Relaxed structures from a DFT study of C on Ti's site in BaTiO3 (R3m)

They can include metastable forms and reference structures, such as a clean host or a free molecule. Learned potentials proposed many of the starting structures, and made any amorphous part.

A periodic cell (Ba12CO36Ti11, charge +2), relaxed in r2SCAN with forces of up to 0.18 eV/Å left:
60
Lattice="-5.6797 6.5584 -4.6628 2.8399 8.198 4.6628 5.6797 6.5584 -4.6628" pbc="T T T"
O -1.206 12.356 -7.061
Ba -0.009 9.82 -6.982
O -2.802 9.848 -6.887
O 2.857 9.859 -6.875
O 1.441 17.156 -6.901
O -0.066 14.302 -6.822
O 1.037 12.341 -6.707
C -0.1 13 -6.676
Ti 2.76 8.293 -5.783
Ba 2.743 11.567 -4.653
O -0.616 12.766 -4.724
Ba 0.036 16.25 -4.651
Ba 0.02 6.534 -4.64
O 2.838 6.498 -4.56
O 4.303 9.007 -4.556
O 1.441 9.084 -4.583
Ba -2.854 11.461 -4.642
O 4.337 13.952 -4.569
O 2.927 16.432 -4.566
O 1.414 18.813 -4.612
O -2.817 6.542 -4.496
O -4.295 9.028 -4.528
O -1.321 9.135 -4.549
O -1.46 13.917 -4.522
O 1.64 14.051 -4.404
Ti 5.66 9.893 -3.628
Ti 2.935 14.797 -3.526
Ti -0.061 9.628 -3.277
Ba 2.875 8.123 -2.288
O -1.355 10.644 -2.275
O 4.285 10.576 -2.25
O 1.434 10.676 -2.316
Ba 5.696 13.121 -2.296
Ba 0.049 13.171 -2.281
O -1.428 5.746 -2.206
O 1.395 5.732 -2.227
Ba -2.936 8.127 -2.249
O 0.001 8.153 -2.249
O -2.827 13.032 -2.241
O 2.932 13.033 -2.188
O -1.335 15.616 -2.225
O 1.452 15.628 -2.159
O 4.353 15.622 -2.177
Ti 2.888 11.417 -1.279
Ti -0.015 6.464 -1.159
Ti -2.883 11.449 -1.201
Ti 0.029 16.409 -1.229
O -0.034 4.895 0.069
O 1.42 7.357 0.079
Ba 0.01 9.839 0.071
O 2.868 9.754 0.058
O 4.311 12.242 0.09
O -1.356 12.335 0.116
O 1.441 12.281 0.077
Ti 5.657 13.046 1.039
Ti 0.096 13.051 1.036
Ti 2.718 8.212 1.156
Ba 2.865 11.437 2.327
O 1.47 8.992 2.37
Ba 2.866 8.188 4.526
